{"formula": "Al₅RuHf", "sg": "P4/mmm", "xc": "DFT-r2SCAN", "cell volume per atom [Å³ per atom]": 17}
{"formula": "EuVO2(SeO3)2", "sg": "P-1", "xc": "DFT-r2SCAN", "cell volume per atom [Å³ per atom]": 14, "experiment": "EuVO2(SeO3)2 (P21/m): volume = 13.44 Å³/atom (293 K, diffraction)"}
{"formula": "CsAg2CeF8", "sg": "I422", "xc": "DFT-r2SCAN", "cell volume per atom [Å³ per atom]": 17}
{"formula": "PtCdCuO₄", "sg": "Imma", "xc": "DFT-r2SCAN", "cell volume per atom [Å³ per atom]": 12}
{"formula": "La2WO6", "sg": "Pbca", "xc": "DFT-r2SCAN", "cell volume per atom [Å³ per atom]": 14, "experiment": "La2WO6 (Pmn21): volume = 15.04 Å³/atom (298 K, diffraction)"}
{"formula": "Tl₂KRbBr₄", "sg": "P2/m", "xc": "r²SCAN+rVV10", "cell volume per atom [Å³ per atom]": 37}
{"formula": "MnPt5", "sg": "C2/m", "xc": "DFT-r2SCAN", "cell volume per atom [Å³ per atom]": 15}
{"formula": "Mg₂K₃SbO₆", "sg": "C2/m", "xc": "DFT-r2SCAN", "cell volume per atom [Å³ per atom]": 13}
{"formula": "GaInRb₂Br₆", "sg": "Fm3̄m", "xc": "r²SCAN+rVV10", "cell volume per atom [Å³ per atom]": 34}
{"formula": "NpScAcO₆", "sg": "P3̄1c", "xc": "DFT-r2SCAN", "cell volume per atom [Å³ per atom]": 16}
{"formula": "NaSi (sodium monosilicide)", "sg": "C2/c", "xc": "DFT-r2SCAN", "cell volume per atom [Å³ per atom]": 24, "experiment": "volume = 24.23 Å³/atom (293 K, diffraction)"}
{"formula": "ScLiC", "sg": "F4̄3m", "xc": "DFT-r2SCAN", "cell volume per atom [Å³ per atom]": 12}
{"formula": "V₂NbSe₂S₄", "sg": "P3m1", "xc": "r²SCAN+rVV10", "cell volume per atom [Å³ per atom]": 20}
{"formula": "PtRh₄Cr", "sg": "Pmmm", "xc": "DFT-r2SCAN", "cell volume per atom [Å³ per atom]": 14}
{"formula": "Au₄Pd₄Zr", "sg": "I4/mmm", "xc": "DFT-r2SCAN", "cell volume per atom [Å³ per atom]": 17}
{"formula": "IrMg₁₃", "sg": "C2/m", "xc": "DFT-r2SCAN", "cell volume per atom [Å³ per atom]": 21}
{"formula": "In₂Hg₃Se₅S", "sg": "R3", "xc": "r²SCAN+rVV10", "cell volume per atom [Å³ per atom]": 28}
{"formula": "K₂Pu₃O₁₄Se₂", "sg": "P1̄", "xc": "r²SCAN+U", "cell volume per atom [Å³ per atom]": 17}
{"formula": "Pd₃Mg₂Sb", "sg": "P3̄m1", "xc": "DFT-r2SCAN", "cell volume per atom [Å³ per atom]": 17}
{"formula": "CoP₄ (cobalt tetraphosphide)", "sg": "P2₁/c", "xc": "DFT-r2SCAN", "cell volume per atom [Å³ per atom]": 14}
{"formula": "Co₂AgTlCl₆", "sg": "C2/c", "xc": "r²SCAN+U+rVV10", "cell volume per atom [Å³ per atom]": 25}
{"formula": "AuTc₂Zr₃", "sg": "P4/mmm", "xc": "DFT-r2SCAN", "cell volume per atom [Å³ per atom]": 18}
{"formula": "Ga₄Rh₂Ru", "sg": "I4/mmm", "xc": "DFT-r2SCAN", "cell volume per atom [Å³ per atom]": 15}
{"formula": "Pt₄Pd₅Sc₄", "sg": "I4/m", "xc": "DFT-r2SCAN", "cell volume per atom [Å³ per atom]": 16}
{"formula": "Mn₅Nb₄Sc", "sg": "P4/mmm", "xc": "DFT-r2SCAN", "cell volume per atom [Å³ per atom]": 15}
{"formula": "C₁₅H₉I₂N", "sg": "P1̄", "xc": "r²SCAN+rVV10", "cell volume per atom [Å³ per atom]": 12}
{"formula": "C₄H₂₂Cl₃O₁₀Pr", "sg": "P1̄", "xc": "r²SCAN+rVV10", "cell volume per atom [Å³ per atom]": 9, "experiment": "volume = 9.70 Å³/atom (293 K, diffraction)"}
{"formula": "Sr2CaTe3", "sg": "P-3m1", "xc": "r²SCAN+rVV10", "cell volume per atom [Å³ per atom]": 35}
{"formula": "ScBaSb", "sg": "I4/mmm", "xc": "r²SCAN+rVV10", "cell volume per atom [Å³ per atom]": 33}
{"formula": "AgPd₃", "sg": "I4/mmm", "xc": "DFT-r2SCAN", "cell volume per atom [Å³ per atom]": 15}
{"formula": "Sc2NBr2", "sg": "P-3m1", "xc": "r²SCAN+rVV10", "cell volume per atom [Å³ per atom]": 19}
{"formula": "CuPrRaS₃", "sg": "Cmcm", "xc": "r²SCAN+rVV10", "cell volume per atom [Å³ per atom]": 25}